V2FeGa in F-43m by DFT (r2SCAN) -> μ0M 0.66 T, spin polarization at EF -30 %
Ba₄YMg₅ in P4/mmm, #123 by DFT (r2SCAN) -> μ0M 0.005 T, spin polarization at EF -5 %
Fe₂NbSe₃ in P2₁/m, #11 by r2SCAN+rVV10 -> μ0M 0.46 T, spin polarization at EF -49 %
CsBiCuCl₆ in C2, #5 by r2SCAN+rVV10 -> μ0M 0.039 T
Na3Cr2PaTe6 in C2/m by r2SCAN+rVV10 -> μ0M 0.28 T, spin polarization at EF 100 %
La₂Mn₃FeSi₄ in P4̄m2, #115 by DFT (r2SCAN) -> μ0M 0.18 T, spin polarization at EF -4 %
CaFeAl₃ in Pm3̄m, #221 by DFT (r2SCAN) -> μ0M 0.12 T, spin polarization at EF 75 %
NaLiRhO₃ in C2/m, #12 by DFT (r2SCAN) -> μ0M 0.19 T, spin polarization at EF -100 %
Mn₃FeNb₈O₂₄ in P2, #3 by r2SCAN+U -> μ0M 0.028 T
KCrSe₂ in R3m, #160 by DFT (r2SCAN) -> μ0M 0.37 T [experiment: KCrSe2 (R-3m): saturation moment per atom = 0.6825 μB (in a saturating field, 2 K, vibrating-sample magnetometry)]
YbRh₂Si₂ in I4/mmm, #139 by DFT (r2SCAN) -> μ0M 0.034 T, spin polarization at EF -51 %
CsCdUI₆ in P312, #149 by r2SCAN+U -> μ0M 0.074 T
Ca₂Sb in P4/nmm, #129 by r2SCAN+rVV10 -> μ0M 0.12 T, spin polarization at EF 62 %
Li3MnNp3Se8 in R-3m by DFT (r2SCAN) -> μ0M 0.47 T, spin polarization at EF 100 %
TaNiRh₂ in P4/mmm, #123 by DFT (r2SCAN) -> μ0M 0.14 T, spin polarization at EF -55 %
Gd₃AgSnS₇ in P6₃, #173 by DFT (r2SCAN) -> μ0M 0.31 T
NiCr3S6 in R-3 by DFT (r2SCAN) -> μ0M 0.44 T, spin polarization at EF 38 %
PaTi₄S₈ in R3̄m, #166 by DFT (r2SCAN) -> μ0M 0.046 T, spin polarization at EF 8 %
LiMnFeO4 in Imma by r2SCAN+U -> μ0M 0.33 T
Y₆RhTe₂ in Pnma, #62 by r2SCAN+rVV10 -> μ0M 0.009 T, spin polarization at EF 9 %
Ce₃BiO₄ in P4/mmm, #123 by r2SCAN+U -> μ0M 0.16 T, spin polarization at EF 86 %
La₃Ir in Pnma, #62 by DFT (r2SCAN) -> μ0M 0.058 T, spin polarization at EF 2 %
Pu5Si3 in I4/mcm by DFT (r2SCAN) -> μ0M 1.80 T, spin polarization at EF 96 %
Na₂PbCoO₄ in I4̄, #82 by r2SCAN+U -> μ0M 0.30 T